DFT results

## ordered Mg0.75Zn0.25Te in #215, (111) plane strained biaxially by +4.5%, remaining dimensions unchanged
HISS results
calculated minimum vertical band gap: 2.633 eV

## chalcopyrite CuBS2
HSE results
calculated minimum vertical band gap: 2.789 eV
measured: optical gap = 3.61 eV (at an unstated temperature, by diffuse reflectance, on a powder)

## Ba3CaTa2O9 (barium calcium tantalate) in #164
GW (G0W0@r2SCAN) results
calculated minimum vertical band gap: 5.279 eV

## ordered Rb0.5K0.5Br in #166
evGW0@r2SCAN results
calculated minimum vertical band gap: 7.534 eV

## Cd2Zn3S2Te3 in R3m, +2.4% biaxial strain in the (0001) plane, other dimensions held
r²SCAN results
calculated minimum vertical band gap: 0.586 eV

## MgCd2Zn5Te8 in P3m1
AK13 results
calculated minimum vertical band gap: 2.004 eV

## cinnabar (HgS) in P3221
r²SCAN results
calculated minimum vertical band gap: 1.914 eV
measured: band gap = 2.0 eV (hexagonal, 300 K)

## ordered In0.5Ga0.5Se in #156
RS-DDH results
calculated minimum vertical band gap: 1.415 eV

## fergusonite LaNbO4 in C2/c, +2.4% biaxial strain in the (001) plane
DD-PBE0 results
calculated minimum vertical band gap: 6.418 eV
measured: unstrained LaNbO4 (monoclinic fergusonite, C2/c): band gap = 4.35 eV (powder, UV-vis diffuse reflectance)

## ZnPb2Br5Cl in #8
DD-r2SCANH results
calculated minimum vertical band gap: 5.000 eV

## YHOSe in P21/m, -4.5% biaxial strain in the (001) plane, other dimensions held
HSE results
calculated minimum vertical band gap: 3.498 eV
E(ε) − E(0): 39.92 meV atom⁻¹
mean in-plane stress (negative in compression): -9.357 GPa

## ordered Ga0.5Al0.5As0.75Sb0.25 in #5, (001) biaxial strain, ε = -3%
HISS results
calculated minimum vertical band gap: 1.732 eV
E(ε) − E(0): 20.28 meV atom⁻¹
mean in-plane stress (negative in compression): -4.641 GPa

## In3AlAs2Sb2 in Pmm2
evGW0@r2SCAN results
calculated minimum vertical band gap: 0.563 eV

## Al5N2PAs2 in Cm
HSE results
calculated minimum vertical band gap: 1.426 eV

## Pb3CdSe4 in #12
HSE12 results
calculated minimum vertical band gap: 1.497 eV

## ordered Si0.5Sn0.5 in #187
r²SCAN results
calculated minimum vertical band gap: 0.397 eV

## BaO (baria) in #136
rMGGAC results
calculated minimum vertical band gap: 2.492 eV
measured: BaO (NaCl type, Fm-3m): smallest direct gap = 3.98 eV (single crystal, 2 K, direct gap at X point)

## ordered Cs0.5K0.5LiTe in #99
rSCAN results
calculated minimum vertical band gap: 2.659 eV

## Rb2LiBi in #63, (001) biaxial strain, ε = -2%
HSE results
calculated minimum vertical band gap: 1.035 eV
E(ε) − E(0): 2.558 meV atom⁻¹
mean in-plane stress (negative in compression): -0.507 GPa

## In2TlAl2Sb5 in #44, at 6 GPa
r2SCAN0 results
calculated minimum vertical band gap: 1.968 eV

## ordered Ga0.25Sc0.25In0.5N in #12
DD-r2SCANH results
calculated minimum vertical band gap: 2.519 eV

## ordered Mg0.75Hg0.25S in #215, under uniaxial strain of -2.25% in the [001] direction
MS0 results
calculated minimum vertical band gap: 2.421 eV

## ZrPtGe in #216, (001) plane strained biaxially by -4.5%, remaining dimensions unchanged
GGA-PBEsol results
calculated minimum vertical band gap: 1.846 eV

## Rb2PdHg2Cl8 in #12, under +0.75% shear between [010] and [001]
LDA results
calculated minimum vertical band gap: 1.669 eV